RbSb (P212121)
functional: r²SCAN+rVV10, corrected for spin-orbit coupling
ΔHf: -0.57 eV atom⁻¹
lab value: formation enthalpy -100 kJ/mol (298.15 K, National Bureau of Standards selected value)

K4Ge(P2S6)2 (C2/c)
functional: r2SCAN
atomization energy per atom: 3.47 eV atom⁻¹

RbClO3 (R3m)
functional: PBE0
remark: the highest of several in any direction
long-wavelength LO phonon frequency ωLO: 1073 cm-1

Lu5In3 (P6_3/mcm)
functional: MS2
volume per atom: 26.0 Å³/atom

Fe2BP3O12 (P6_3/m)
functional: PBE+U
m_spin(Fe): 3.92 μB

coloradoite (mercuric telluride)
functional: vdW-DF2
ΔHf: 0.04 eV atom⁻¹
lab value: formation enthalpy -33.9 kJ/mol (298 K)

δ′-LiAl3
functional: vdW-DF2
length of lattice vector a: 4.066 angstrom
lab value: a = 4.01 Å (δ' (L1_2), precipitate in Al-Li alloys)

zinc-blende boron antimonide
functional: PBEsol
ΔHf: 0.36 eV atom⁻¹